Computed values

| formula | space group | case | theory | remark | result | experiment |
|---|---|---|---|---|---|---|
| Zr4Ti2VBi | Amm2 | - | vdW-DF | doubtful: it includes the strain energy of another functional's geometry | E_form 0.1 eV/atom | - |
| AuIn2 | Fm-3m | +5.4% shear strain between [001] and [110] | HSE06 | doubtful: the k-mesh, or the interpolation on it, may be too coarse | DOS near EF (about ±0.2 eV) 0.307 states/eV per atom; average Fermi velocity 13.16 10⁵ m/s | - |
| SbCl5 | P21/c | - | r²SCAN+D3(BJ) | - | average volume per atom 27 Å³ per atom | volume 27.27 Å³/atom (diffraction) |
| tetragonal Hf-Zr-Fe compound Hf₄ZrFe₅ | P4/mmm | - | LDA | without LO-TO splitting | ω_max(Γ) 260 1/cm | - |
| monoclinic Hf₂V₆SiGe₃ | C2 | - | r2SCAN | - | DOS near EF (about ±0.4 eV) 0.820 states/eV per atom | - |
| tetragonal TiRh | - | - | LDA | - | DOS near EF (about ±0.2 eV) 1.304 states/eV per atom; average Fermi velocity 3.523 10⁵ m/s | - |
| orthorhombic KAu₂PSe₄ | I222 | - | MGGAC | - | electron effective mass m* 0.86 m0 | - |
| rhombohedral indium tungsten oxide In₆WO₁₂ | R3̄ | [0001] axis strained uniaxially by +2.4% | r2SCAN | - | hole conductivity effective mass (directional harmonic mean) 7.853 m0; strain energy Es 4.083 meV per atom; uniaxial tensile stress (negative in compression) 4.503 GPa | - |
| triclinic CoRh₃As₄P₄ | P1 | - | HSE06 | - | computed energy band gap 0.6 eV | - |
| monoclinic Ag-Zn compound Ag₇Zn₃ | C2/m | - | SOGGA11 | - | DOS near EF (about ±0.2 eV) 0.249 states/eV per atom | - |
| cubic gallium germanide GaGe | F4̄3m | lattice fixed to that of SnGe | WC | - | DOS near EF (about ±0.2 eV) 0.725 states/eV per atom; average Fermi velocity 6.191 10⁵ m/s | - |
| cubic AgBC₄N₄ (silver tetracyanoborate) | P4̄3m | - | HSE06 | - | lattice parameter a 5.783 angstrom; crystallographic density Dx 1.913 g/cm³; average nearest-neighbor distance 1.306 angstrom | a = 5.732 Å (cubic), density 1.964 g/cm³ (cubic, X-ray density) |
| rhombohedral calcium nickel oxide Ca₃Ni₂O₆ | R3̄c | - | r2SCAN | doubtful | hole conductivity effective mass (directional harmonic mean) 3.779 m0 | - |
| CuAg2NbS3Te | Cc | - | PBEsol | - | hole conductivity effective mass (directional harmonic mean) 0.634 m0; E_rel (reference: Cm ordering, 67% unlike pairs) 11.26 meV per atom | - |
| MoCoFe2 | P4/mmm | - | PBEsol+DMFT | - | largest screened d-shell local moment in the paramagnetic phase 0.520 μ_B; largest instantaneous d-shell moment m_inst 1.865 μ_B; effective mass enhancement 1.667 | - |
| tetragonal scandium lead tantalum oxide ScPb₂TaO₆ | P4/mmm | - | r2SCAN | - | average volume per atom 13 Å³ per atom | - |
| tetragonal Zn-Ti-Ga compound ZnTiGa₂ | P4/mmm | - | HSE06 | - | ΘD (elastic) 438.9 K | - |
| trigonal strontium nickel palladium silicide SrNiPdSi | P3̄m1 | - | PET-OMat-S (machine-learned potential) | - | lowest zone-centre optic mode frequency (negative when imaginary) 40.97 1/cm | - |
| monoclinic lanthanum iridium oxide La₄IrO₇ | C2/m | under 2 GPa pressure | r2SCAN | - | largest O–ligand distance in the first coordination shell 2.520 angstrom; volume change -1.597 % | - |
| Pb3HgSnS5 | R3m | - | HSE06 | - | crystallographic density Dx 7.354 g/cm³; average nearest-neighbor distance 2.894 angstrom; lattice parameter a 4.139 angstrom; lattice constant c 50.27 angstrom; ⟨dNN⟩ (Hg site, 6-fold coordination) 2.810 angstrom | - |
| K3Ag3SbAs | R3m | - | HISS | - | computed energy band gap 2.0 eV | - |
| rhombohedral Al₄P₃As | R3m | - | GFN1-xTB (tight binding) | - | single-crystal elastic constant C44 30.89 GPa; ν_VRH 0.280; empirically predicted hardness HV 5.364 GPa; polycrystalline longitudinal sound velocity 6.606 km/s; S-wave velocity of the polycrystalline material 3.650 km/s; ΘD (elastic) 435.7 K | - |
| Zr2Zn3Ga | Fmmm | - | MACE-MPA-0 (machine-learned potential) | - | lowest zone-centre optic mode frequency (negative when imaginary) -30.10 1/cm | - |
| MgAu2Ga | Fm-3m | - | WC | - | lowest zone-centre optic mode frequency (negative when imaginary) 79.90 1/cm | - |